Calculated properties

Calculations on SrSeS2 (C2/c) with HSE06 yield a computed band gap E_g of 1.65 eV.
With HSE06, we obtain for KTlPuBr6 (P-31c) a computed band gap E_g of 1.49 eV.
With r2SCAN, we obtain for LiAgHfSe3 (P21/m) a computed band gap E_g of 1.36 eV.
Experiment gives Cu3AsS4 (Pmn21) a band gap of 1.24 eV. With HSE06, we obtain for Cu3AsS4 (Pmn21) a computed band gap E_g of 0.95 eV.
Calculations on HgBePO4 (Pna21) with HSE06 yield a computed band gap E_g of 0.00 eV.
With r2SCAN, we obtain for Hf6CoGe2 (P-62m) a computed band gap E_g of 0.00 eV.
Calculations on BaPt3GeP (Cmcm) with r2SCAN yield a computed band gap E_g of 0.00 eV.
With HSE06, we obtain for SrSbS2F (P-1) a computed band gap E_g of 2.06 eV.